Computed values

Within BLYP, A-La2O3 is found to have a stiffness matrix element C33 of 128 GPa, a stiffness matrix element C44 of 49.4 GPa and a stiffness matrix element C66 of 37.6 GPa.
Within PBE, wulfenite (PbMoO4) (space group I4_1/a) is found to have a stiffness matrix element C33 of 84.6 GPa, a stiffness matrix element C44 of 22.8 GPa and a stiffness matrix element C66 of 31.9 GPa. When it is measured, the C33 is 93.2 GPa (single crystal), the C44 is 26.4 GPa (wulfenite, single crystal, 298 K) and the C66 is 34.8 GPa (single crystal).
Within revTPSS, rock-salt AgBr (space group Fm-3m) is found to have a stiffness matrix element C33 of 69.4 GPa, a stiffness matrix element C44 of 4.5 GPa and a stiffness matrix element C66 of 4.5 GPa. Experiment gives it a C44 of 7.2 GPa (bromyrite, single crystal, 299 K).
zinc-blende HgSe (space group F-43m) was studied in RPBE, where its stiffness matrix element C33 equals 45.9 GPa, its stiffness matrix element C44 equals 20.6 GPa and its stiffness matrix element C66 equals 20.6 GPa. When it is measured, the C44 is 22.7 GPa (ultrasonic wave velocities).
Within revTPSS, goslarite (ZnSO4·7H2O) is found to have a stiffness matrix element C33 of 32.6 GPa, a stiffness matrix element C44 of 11.0 GPa and a stiffness matrix element C66 of 17.8 GPa.
Within rVV10, RbTi2(PO4)3 (space group R-3c) is found to have a stiffness matrix element C33 of 219 GPa, a stiffness matrix element C44 of 78.6 GPa and a stiffness matrix element C66 of 47.5 GPa.
the Ce-Sn compound CeSn3 (space group Pm-3m) was studied in LDA, where its stiffness matrix element C33 equals 114 GPa, its stiffness matrix element C44 equals 48.9 GPa and its stiffness matrix element C66 equals 48.9 GPa.
Within AM05, Bi2Ge3O9 (space group P6_3/m) is found to have a stiffness matrix element C33 of 64.8 GPa, a stiffness matrix element C44 of 25.8 GPa and a stiffness matrix element C66 of 40.7 GPa.
Within revTPSS, Zr2InC MAX phase is found to have a stiffness matrix element C33 of 234 GPa, a stiffness matrix element C44 of 80.7 GPa and a stiffness matrix element C66 of 99.6 GPa.
Within vdW-DF2, cubic Lu2O3 is found to have a stiffness matrix element C33 of 217 GPa, a stiffness matrix element C44 of 74.6 GPa and a stiffness matrix element C66 of 74.6 GPa.
Within HSE06+D3, Cu is found to have a stiffness matrix element C33 of 197 GPa, a stiffness matrix element C44 of 106 GPa and a stiffness matrix element C66 of 106 GPa. Experimentally, it has a C44 of 75.4 GPa (single crystal, 298 K, adiabatic) and a C66 of 75.2 GPa (single crystal).
the calcium iridium oxide CaIrO3 (space group Cmcm) was studied in optB88-vdW, where its stiffness matrix element C33 equals 339 GPa, its stiffness matrix element C44 equals 64.7 GPa and its stiffness matrix element C66 equals 74.8 GPa.
perovskite KNiF3 (space group Pm-3m) was studied in RPBE, where its stiffness matrix element C33 equals 111 GPa, its stiffness matrix element C44 equals 32.2 GPa and its stiffness matrix element C66 equals 32.2 GPa.
Au was studied in revPBE, where its stiffness matrix element C33 equals 140 GPa, its stiffness matrix element C44 equals 23.3 GPa and its stiffness matrix element C66 equals 23.3 GPa. Experiment gives it a C44 of 42 GPa (fcc).
Within RPBE, Ni (space group Fm-3m) is found to have a stiffness matrix element C33 of 255 GPa, a stiffness matrix element C44 of 122 GPa and a stiffness matrix element C66 of 122 GPa. Measurements on it find a C44 of 118.5 GPa (single crystal, 298 K, demagnetised).
Within AM05, 211 MAX phase Nb2AlC is found to have a stiffness matrix element C33 of 311 GPa, a stiffness matrix element C44 of 149 GPa and a stiffness matrix element C66 of 119 GPa.
B1 BaSe was studied in LDA, where its stiffness matrix element C33 equals 104 GPa, its stiffness matrix element C44 equals 15.6 GPa and its stiffness matrix element C66 equals 15.6 GPa.
α-Li2IrO3 (space group C2/m) was studied in PBE, where its stiffness matrix element C33 equals 180 GPa, its stiffness matrix element C44 equals 45.7 GPa and its stiffness matrix element C66 equals 62.6 GPa.
Within HSE06+D3, α-Sn (space group Fd-3m) is found to have a stiffness matrix element C33 of 75.5 GPa, a stiffness matrix element C44 of 36.6 GPa and a stiffness matrix element C66 of 36.6 GPa. As measured, Sn (Fd-3m) has a C44 of 36 GPa (gray tin (α), single crystal).
Within HSE06+D3, wolframite InTaO4 (space group P2/c) is found to have a stiffness matrix element C33 of 326 GPa, a stiffness matrix element C44 of 82.2 GPa and a stiffness matrix element C66 of 82.1 GPa.
Within HSE06+D3, bixbyite In2O3 is found to have a stiffness matrix element C33 of 269 GPa, a stiffness matrix element C44 of 69.2 GPa and a stiffness matrix element C66 of 69.2 GPa.
Within PBEsol, the gadolinium vanadium oxide GdVO4 (space group I4_1/amd) is found to have a stiffness matrix element C33 of 308 GPa, a stiffness matrix element C44 of 42.7 GPa and a stiffness matrix element C66 of 14.2 GPa.
Ca4Al6WO16 (space group I-43m) was studied in r2SCANh, where its stiffness matrix element C33 equals 117 GPa, its stiffness matrix element C44 equals 57.9 GPa and its stiffness matrix element C66 equals 57.9 GPa.
zinc-blende ZnS was studied in HSE06+D3, where its stiffness matrix element C33 equals 110 GPa, its stiffness matrix element C44 equals 49.6 GPa and its stiffness matrix element C66 equals 49.6 GPa. In experiments on ZnS (F-43m), the C44 is 46.2 GPa (cubic ZnS structure).
Within vdW-DF2, NaBrO3 (space group P213) is found to have a stiffness matrix element C33 of 60.0 GPa, a stiffness matrix element C44 of 16.9 GPa and a stiffness matrix element C66 of 16.9 GPa. In the lab, NaBrO3 (P213) shows a C44 of 15.1 GPa (298 K, ultrasonic pulse superposition).
Within PBEsol, bcc V is found to have a stiffness matrix element C33 of 294 GPa, a stiffness matrix element C44 of 21.8 GPa and a stiffness matrix element C66 of 21.8 GPa. In the lab, it shows a C44 of 43 GPa (bcc, single crystal, 300 K, adiabatic).
L12 Zr3Al was studied in revTPSS, where its stiffness matrix element C33 equals 156 GPa, its stiffness matrix element C44 equals 82.2 GPa and its stiffness matrix element C66 equals 82.2 GPa.
Within HSE06, the magnesium oxide MgO is found to have a stiffness matrix element C33 of 306 GPa, a stiffness matrix element C44 of 156 GPa and a stiffness matrix element C66 of 156 GPa. Experimentally, it has a C44 of 156 GPa (300 K).
Nb4AlC3 MAX phase was studied in vdW-DF2, where its stiffness matrix element C33 equals 305 GPa, its stiffness matrix element C44 equals 139 GPa and its stiffness matrix element C66 equals 130 GPa.
Within PBE, the lithium calcium aluminum fluoride LiCaAlF6 (space group P-31c) is found to have a stiffness matrix element C33 of 102 GPa, a stiffness matrix element C44 of 45.6 GPa and a stiffness matrix element C66 of 35.5 GPa.
NaCl-type YbTe was studied in HSE06+D3, where its stiffness matrix element C33 equals 121 GPa, its stiffness matrix element C44 equals 20.4 GPa and its stiffness matrix element C66 equals 20.4 GPa.
Within r2SCAN0, marcasite-type FeSe2 is found to have a stiffness matrix element C33 of 203 GPa, a stiffness matrix element C44 of 75.7 GPa and a stiffness matrix element C66 of 115 GPa.